| Formula | Space group | Case | experiment | Theory | Remark | Result |
|---|---|---|---|---|---|---|
| HgAg2SiTe4 | I-42m | - | - | EV93 | - | computed bandgap 0.26 eV |
| rhombohedral Al2 As1 In3 Sb4 | No. 160 | +2% (10-10) biaxial strain, out-of-plane dimension fixed | - | DFT-r2SCAN | without LO-TO splitting | highest optical phonon frequency at Γ 335 cm^-1 |
| orthorhombic Br2 Cl2 Li2 Mg1 | No. 65 | - | - | DFT-PBEsol | - | effective mass of electrons 0.33 m_e |
| monoclinic Pb2 Te5 | No. 12 | - | - | DFT-r2SCAN | - | average nearest-neighbor distance at the 3-coordinate Pb site 3.034 Å |
| tetragonal Li1 N2 P1 | No. 122 | - | - | DFT-PBEsol | - | effective mass of electrons 0.44 m_e |
| orthorhombic-I hafnium(IV) oxide | No. 61 | - | a = 5.06, b = 10.017, c = 5.228 Å (diffraction, on the paper's own axes); HfO2 (phase not stated): density = 10.108 g/cm³ (X-ray diffraction) | DFT-r2SCAN | - | a 5.063 Å; unit-cell edge length b 10.01 Å; c lattice constant 5.230 Å; density ρ 10.55 g/cm³; mean distance to the closest neighbouring atom 2.076 Å |
| FrInS2 | C2/c | - | - | DFT-r2SCAN | - | formation energy -1.13 eV/atom |
| orthorhombic Ba2 Ge1 Sn1 | No. 38 | biaxial ε_∥ = +0.75%, (001) plane | - | MACE-MPA-0 (machine-learned potential) | without LO-TO splitting | highest optical phonon frequency at Γ 141 cm^-1 |
| tetragonal Ag1 Cu1 Hg1 Se4 Si1 | No. 82 | - | - | PET-OMat-S (machine-learned potential) | - | second-order elastic constant C44 26.23 GPa; VRH Poisson's ratio 0.340; v_L (polycrystal) 3.602 km/s; polycrystalline shear wave velocity 1.775 km/s; Debye temperature from elastic wave velocities 203.3 K |
| orthorhombic O3 Sr1 | No. 41 | at 10 gigapascals | - | DFT-r2SCAN | - | a 5.408 Å; unit-cell edge length b 6.574 Å; c lattice constant 5.673 Å; density ρ 4.466 g/cm³; mean distance to the closest neighbouring atom 1.688 Å; shortest center-to-vertex distance in the Sr coordination polyhedron 2.434 Å |
| tetragonal Ca1 In1 Pt2 Ti1 | No. 119 | - | - | HISS | - | frequency of the lowest Γ-point optical mode (negative values denote imaginary frequencies) 64.99 cm^-1 |
| SiO2 | P6322 | +1.12% shear strain between [11-20] and [1-100] | unstrained SiO2 (amorphous, fused silica): band gap = 9.0 eV (298 K) | DFT-HSE06 | - | computed bandgap 7.29 eV |
| tetragonal PbSe (lead monoselenide) | No. 139 | - | PbSe (phase not stated): band gap = 0.27 eV (300 K, at L point) | GW (G0W0 from HSE06) | - | computed bandgap 0.83 eV |
| trigonal Cs1 Cu3 S1 Se1 | No. 156 | - | - | HSE03 | - | computed direct band gap 2.864 eV; direction-averaged hole mass m_h (harmonic mean) 0.785 m_e |
| orthorhombic Ag1 In1 Sb1 | No. 69 | - | - | vdW-DF-C09 | - | formation energy 0.06 eV/atom |
| hexagonal In1 Ni6 Sn1 | No. 187 | - | - | GAM | - | formation energy -0.24 eV/atom |
| tetragonal GaPO4 (gallium(III) phosphate) | No. 82 | uniaxially strained by +1.5% along [110] | - | MACE-MPA-0 (machine-learned potential) | - | elastic strain energy 0.401 meV atom⁻¹; axial stress under uniaxial loading (tensile positive) 0.536 GPa |
| monoclinic Hf3 Sc1 Zr1 | No. 8 | - | - | PET-OMAD-S (machine-learned potential) | - | volume per atom 21.8 Å3/atom |
| orthorhombic Ga2O3 (gallium sesquioxide) | No. 60 | [001] axis strained by +2%, remaining dimensions unchanged | unstrained Ga2O3 (monoclinic, C2/m): band gap = 4.9 eV | DFT-HSE06 | - | computed bandgap 4.10 eV |
| SbSF | Pnma | - | - | HSE06+D3(BJ) | - | computed bandgap 2.15 eV |
| rhombohedral Al4 As5 B1 | No. 160 | - | - | r2SCAN+rVV10 | - | direction-averaged hole mass m_h (harmonic mean) 0.216 m_e |
| tetragonal Cu3 Hg2 In3 Te8 | No. 81 | - | - | DFT-PBEsol | - | frequency of the lowest Γ-point optical mode (negative values denote imaginary frequencies) 24.12 cm^-1 |
| hexagonal Bi1 Cu1 Sn1 | No. 186 | - | - | DFT-HSE06 | without LO-TO splitting | highest optical phonon frequency at Γ 163 cm^-1 |
| cubic Ge4 Mg1 Zn7 | No. 215 | - | - | DFT-PBEsol | - | formation energy 0.05 eV/atom |